Simulation summary

Bi$_{2}$Mg$_{4}$AsPO$_{12}$ [Amm2], at 6 GPa by SOGGA → cell volume per atom 11.9 A^3/atom
zinc nickel silicide Zn$_{2}$Ni$_{3}$Si [R$\bar{3}$m] by PET-OMat-S (machine-learned potential) (remark: without LO-TO splitting) → highest-frequency Γ mode without LO–TO splitting 488 1/cm
antifluorite Li2Te [Fm-3m], -1.5% biaxial strain in the (001) plane by GGA-PBEsol (remark: without LO-TO splitting) → highest-frequency Γ mode without LO–TO splitting 318 1/cm
KGdTe2 [R-3m] by HSE → cell volume per atom 36.4 A^3/atom; vs measured: volume = 35.66 Å³/atom (diffraction)
potassium bromide KBr$_{2}$ [C2/m], +1.5% biaxial strain in the (100) plane by AM05 → cell volume per atom 42.9 A^3/atom
hafnium tantalum niobium carbide Hf$_{4}$TaNbC$_{6}$ [C2/m] by r2SCAN+rVV10+SOC → density of states N(E) averaged over approximately E$_{F}$ ± 0.4 eV 0.230 states/eV per atom
yttrium hafnium nitride YHf$_{2}$N$_{3}$ [P$\bar{3}$m1] by r2SCAN+D3(BJ)-ATM → formation enthalpy -2.01 eV/atom
GeScSbSe [P3m1] by rVV10 → cell volume per atom 30.8 A^3/atom
NbTaAsP [Pc] by r²SCAN → lattice constant a 4.802 Å, unit cell dimension b 4.795 Å, cell length c 6.261 Å, density 9.467 g/cm3, mean NN distance 2.558 Å, cell angle beta (conventional cell) 112.5 deg
hexagonal InGaO3 [P63/mmc], -2.25% uniaxial strain along [11-20] by r2SCAN+D4 → strain energy 3.676 meV per atom, uniaxial stress (tension positive) -4.624 GPa
In2Al3GaAs4Sb2 [Cm] by r²SCAN (remark: doubtful: the gap is so narrow that the bands may be inverted) → harmonic average of the effective mass of holes over crystal directions 0.132 m_0
cadmium zinc selenide Cd$_{6}$ZnSe$_{7}$ [R3m] by HSE (remark: without LO-TO splitting) → highest-frequency Γ mode without LO–TO splitting 224 1/cm